Calculated properties

compound; space group; system; lab value; method; calculated minimum direct band gap [eV]
Cs2AgSbCl6 double perovskite; Fm-3m; at 6 GPa; -; r2SCAN; 2.571
calcite CaCO3; R-3c; at 5 GPa; -; r²SCAN+rVV10; 5.857
NiAs-type MgSe; -; -; MgSe (zincblende, F-43m): band gap = 4.0 eV; GW (G₀W₀@PBEsol); 3.672
CdCl2; R-3m; -1.2% biaxial strain in the (0001) plane; unstrained CdCl2 (R-3m): band gap = 6.4 eV (single crystal, near-normal-incidence reflectance); revPBE+D3(BJ); 3.868
cubic diamond (C); -; ε_biax = +2% in the (001) plane; unstrained C (diamond, Fd-3m): smallest direct gap = 7.3 eV (Γ25'v to Γ15c); LDA; 5.090
MgO; Fm-3m; -2.4% biaxial strain in the (111) plane; unstrained MgO (rock-salt, Fm-3m): band gap = 8.0 eV (approximate value); GW (G₀W₀@PBE); 7.539
antiperovskite Sr3NSb; -; +2.4% equibiaxial strain in (111), other strain components zero; unstrained Sr3NSb (Pm-3m): band gap = 1.15 eV (powder, diffuse reflectance); HSE06; 0.971
ordered Ga0.25Al0.75N; P-4m2; -; Ga0.25Al0.75N (alloy, P63mc): band gap = 5.2 eV (film, doped, 295 K, photoluminescence); PBEsol; 3.240
rock-salt NaBr; Fm-3m; pressure: 6 GPa; NaBr (NaCl structure, Fm-3m) at ambient pressure: band gap = 7.5 eV; PBEsol; 4.683
scheelite HfGeO4; -; -; -; PBEsol; 4.329
ordered GaP0.75As0.25; R3m; -; -; LDA; 1.220
Li2O; Fm-3m; -; -; GW (G₀W₀@LDA); 8.201
AlH3; R-3c; -; optical gap = 3.72 eV (powder, UV-vis diffuse reflectance absorption edge); GW (G₀W₀@PBE); 4.785
B2NP; P3m1; +0.8% uniaxial strain along [1-100]; -; HSE06@PBE; 1.746
ordered ZnSe0.25Te0.75; P-4m2; -; -; PBEsol0; 2.508
AlBAs2; P-4m2; +2% equibiaxial strain in (001), other strain components zero; -; WC; 0.629
half-Heusler TiCoSb; -; pressure: 8 GPa; -; GW (G₀W₀@PBE); 2.053
zinc-blende ZnS; F-43m; -0.5% uniaxial strain along [111]; unstrained ZnS (zincblende, F-43m): band gap = 3.66 eV (300 K, direct); GW (G₀W₀@PBE); 3.355
rutile GeO2; P42/mnm; started as Pnnm; band gap = 4.68 eV (rutile); GW (G₀W₀@PBE); 3.613
AlBNP; P3m1; -; -; rSCAN; 1.697
Mg3STe2; I-4m2; -; -; HSE06@PBE; 2.906
TiPtSi; F-43m; using the HfPtSi cell parameters; -; GW (G₀W₀@PBE); 2.057
PbMgSe2; R-3m; on the lattice of PbCdSe2; -; PW91; 0.843
InI; Cmcm; -; -; PBEsol; 0.941
matlockite-type SrFBr; -; -; -; vdW-DF-C09; 5.442
SnGeSSe; R3m; -; -; optB88-vdW; 0.416
CaMg2As2; P-3m1; ε_biax = -0.75% in the (0001) plane; -; GW (G₀W₀@PBE); 2.575
rock-salt ZnO; Fm-3m; -; ZnO (wurtzite, P63mc): band gap = 3.2 eV; GW (G₀W₀@PBE); 3.426
Ba2CuO2Br; R-3m; on the lattice of Ba2CuO2Cl; -; HSE06; 3.786
Li3As; Fm-3m; -; -; HSE06@PBE; 3.297
HAlO2; Pmn21; ε_biax = +3% in the (001) plane; -; r²SCAN+rVV10; 6.239
TiSiC2; R3m; -; -; PBE0; 2.908